Calculated properties

[vdW-DF2] Be2CuAlTe4 [#121] (remark: without LO-TO splitting): ω_max(Γ) = 420 cm^-1
[DFT (r2SCAN)] La2ZnAl3 [#166] (remark: without LO-TO splitting): ω_max(Γ) = 319 cm^-1
[hybrid DFT (HSE06)] SiSn [#186] (remark: without LO-TO splitting): ω_max(Γ) = 360 cm^-1
[SevenNet-l3i5 (machine-learned potential)] Mg2Y6Ga3Si [I4mm] (remark: without LO-TO splitting): ω_max(Γ) = 211 cm^-1
[DFT (PBEsol)] La3AlS [#221], on the lattice of La3ScS (remark: without LO-TO splitting): ω_max(Γ) = 352 cm^-1
[MACE-MPA-0 (machine-learned potential)] LiCdAlTe3 [#8] (remark: without LO-TO splitting): ω_max(Γ) = 339 cm^-1
[PBEsol+U] SrNiF6 [#148] (remark: without LO-TO splitting): ω_max(Γ) = 633 cm^-1
[HISS] Hf2GaSb3 [P-4m2] (remark: without LO-TO splitting): ω_max(Γ) = 201 cm^-1
[PET-OMAD-S+D3(BJ) (machine-learned potential)] Al7As2Sb5 [R3m] (remark: without LO-TO splitting): ω_max(Γ) = 361 cm^-1
[SevenNet-l3i5 (machine-learned potential)] Hf3Rh2Cu [P4/mmm] (remark: doubtful: it relaxed to a cell whose proportions differ from the given one's by over 8%; without LO-TO splitting): ω_max(Γ) = 138 cm^-1
[DFT (r2SCAN)] SiGe [#156], at 3 GPa (remark: without LO-TO splitting): ω_max(Γ) = 429 cm^-1; vs experiment: Si0.5Ge0.5 (diamond-type random alloy, Fd-3m): highest zone-centre phonon 490 cm⁻¹ (film, 300 K, Raman scattering)
[DFT (PBEsol)] Mn5Ir [#12] (remark: not the ground state; without LO-TO splitting): ω_max(Γ) = 293 cm^-1
[r²SCAN+D3(BJ)] trigonal Se [#152], +1.5% biaxial strain in the (0001) plane (remark: without LO-TO splitting): ω_max(Γ) = 239 cm^-1; vs experiment: unstrained Se (trigonal, P3121): highest zone-centre phonon 233 cm⁻¹ (vibrational spectroscopy)
[DFT (PBEsol)] PtSi2 [#225] (remark: without LO-TO splitting): ω_max(Γ) = 303 cm^-1
[SevenNet-l3i5 (machine-learned potential)] Ta3Ir2In3 [#189] (remark: doubtful: it relaxed to a cell whose proportions differ from the given one's by over 8%; without LO-TO splitting): ω_max(Γ) = 164 cm^-1
[DFT-LDA] MoB2 [#59] (remark: without LO-TO splitting): ω_max(Γ) = 781 cm^-1
[optB88-vdW] Ti2S2SeTe [#156] (remark: without LO-TO splitting): ω_max(Γ) = 351 cm^-1
[hybrid DFT (HSE06)] Cd4SSe3 [#31], at 3 GPa (remark: without LO-TO splitting): ω_max(Γ) = 287 cm^-1
[PET-OMat-S (machine-learned potential)] BaMgO2 [#129] (remark: without LO-TO splitting): ω_max(Γ) = 519 cm^-1
[PET-OMat-S (machine-learned potential)] In6NP4As [#156], at 1 GPa (remark: without LO-TO splitting): ω_max(Γ) = 478 cm^-1
[DFT (PBEsol)] Ba2RuZnN [P4/mmm] (remark: without LO-TO splitting): ω_max(Γ) = 687 cm^-1
[hybrid DFT (HSE06)] Zn3V2O8 [#2] (remark: without LO-TO splitting): ω_max(Γ) = 943 cm^-1
[hybrid DFT (HSE06)] CaCu4Cd [F-43m] (remark: without LO-TO splitting): ω_max(Γ) = 226 cm^-1
[SevenNet-0 (machine-learned potential)] NbPt [Pmma], +0.8% uniaxial strain along [001] (remark: without LO-TO splitting): ω_max(Γ) = 184 cm^-1
[DFT (r2SCAN)] spinel CdV2O4 (remark: not the ground state; doubtful: the run may have ended in a false, metastable or unconverged electronic or spin state; without LO-TO splitting): ω_max(Γ) = 678 cm^-1
[MACE-MPA-0 (machine-learned potential)] YNi3Cu2 [P6/mmm], +1.5% biaxial strain in the (0001) plane (remark: without LO-TO splitting): ω_max(Γ) = 277 cm^-1
[r²SCAN+D3(BJ)] NbMo3S2Se6 [P3m1] (remark: without LO-TO splitting): ω_max(Γ) = 431 cm^-1
[MACE-MPA-0 (machine-learned potential)] Zr4GeSi [#97], -4.5% biaxial strain in the (100) plane (remark: without LO-TO splitting): ω_max(Γ) = 276 cm^-1
[PET-OMat-S (machine-learned potential)] Pb2Hg2Zn3Te7 [#160], on the lattice of Cd2Hg2Zn3Te7 (remark: without LO-TO splitting): ω_max(Γ) = 187 cm^-1
[PET-MAD-S 1.6 (machine-learned potential)] MgHgTeSe [Cm] (remark: without LO-TO splitting): ω_max(Γ) = 282 cm^-1
[DFT (r2SCAN)] Ba3SSe2 [#71] (remark: without LO-TO splitting): ω_max(Γ) = 179 cm^-1
[PET-MAD-S 1.6 (machine-learned potential)] HgZn4STe4 [#160], +1% uniaxial strain along [1-100], other dimensions held (remark: without LO-TO splitting): ω_max(Γ) = 293 cm^-1